| formula | symmetry | theory | cell parameter a [Å] | lattice constant c [Å] | measured |
|---|---|---|---|---|---|
| rutile tin dioxide | P42/mnm | PBEsol | 4.770 | 3.211 | a = 4.72, c = 3.18 Å (powder, room-temperature XRD) |